* Ti4In2C3 (P-3m1): a learned potential, on slabs that it relaxed and DFT didn't weighted surface energy ⟨γ⟩ from the Wulff construction (slabs optimised with an ML potential, not with DFT) 1.23 J/m², area fraction of the dominant facet family in the Wulff shape (MLIP-relaxed slabs, no DFT relaxation) 49 %, Wulff shape flatness (MLIP-relaxed slabs, no DFT relaxation) 2.4, elongation of the Wulff polyhedron based on surface slabs relaxed by a machine-learned force field instead of DFT 1, ECS sphericity from MLFF-relaxed slabs without DFT relaxation 0.76
* YAl(BO₃)₂ (#148): an estimate of Ce³⁺'s light (r²SCAN+U ΔSCF and a learned potential's force constants, scaled to measurement) estimated Ce³⁺ 5d–4f photoluminescence (PL) energy 3.60 eV
* Sr₃Mg₃Al₈ (#71): r2SCAN theoretical E_g 0.00 eV
* RhPdAuIn₂ (#38): HSE06 theoretical E_g 0.00 eV